| Compound | Symmetry | lab value | Theory | Result |
|---|---|---|---|---|
| suanite (Mg2B2O5) | - | volume 9.51 Å³/atom (diffraction) | r²SCAN | volume 9 Å³/atom |
| zinc-blende GaN | F-43m | electronic permittivity 5.35 (zinc blende, single crystal, 300 K) | r²SCAN | high-frequency dielectric constant ε_∞ (r2SCAN) 5.47 |